Crystal; Symmetry; Case; measured; Functional; Result
HfTaN; P4/nmm; -; -; the Boltzmann equation for a metal (r2SCAN, scaled by Ziman's formula, with PBEsol's spin-orbit correction); r2SCAN Ziman electron-phonon resistivity at 77 K, SOC-corrected where applicable 4.18 μΩ-cm
orthorhombic YCoNi; Imma; -; -; r2SCAN; "ρ_calc 7.45 g/cm³; energy relative to competing phases 60 meV atom⁻¹; cohesive energy per atom 4.69 eV atom⁻¹; density of states at the Fermi level 0.72 per eV per atom"
monoclinic KNi₃(PO₄)(P₂O₇); P2₁/c; -; -; r2SCAN+U; "shear modulus μ 51 GPa; Young's modulus 128 GPa"
orthorhombic LaInO3; Pnma; -; -; r2SCANh, of the electrons alone, at long wavelengths; "linear birefringence 0.034; n 2.065"
tetragonal BaNdGaO₄; I4mm; -; BaNdGaO4 (P212121): volume 14.85 Å³/atom (diffraction); r2SCAN; V/N 13.8 Å³/atom
Sr3TiNb4O15; Pc; -; -; r2SCAN; net spin moment 0.00 μB/atom
Na3VO4; Pmn21; -; -; r2SCANh; V/N 14.6 Å³/atom
Ca2Au6Si; Fm-3m; (110) surface; -; r2SCAN; γ_surf 0.79 J/m^2
perovskite CaRhO₃; -; -; -; r2SCAN; "spectral width of the hyperbolic region 0.00 eV; chroma √(a*² + b*²) 12; lightness index L* 72; color coordinate a* -7; colour coordinate b* 10; minimum principal-axis plasma energy ħω_p,min 1.58 eV"
ilmenite-type zinc metagermanate; -; -; -; the Bethe-Salpeter equation for an X-ray absorption spectrum (on r2SCAN's bands); O K-edge XANES first-peak cross section (BSE) 2.19 Mb
Sc3Ni4Ge4; Immm; (013) surface, no spin; -; r2SCAN+rVV10; γ_surf 1.98 J/m^2
tetragonal Al₂TeSe₂(110); I4₁md; -; -; r2SCAN+rVV10; γ_surf 0.55 J/m^2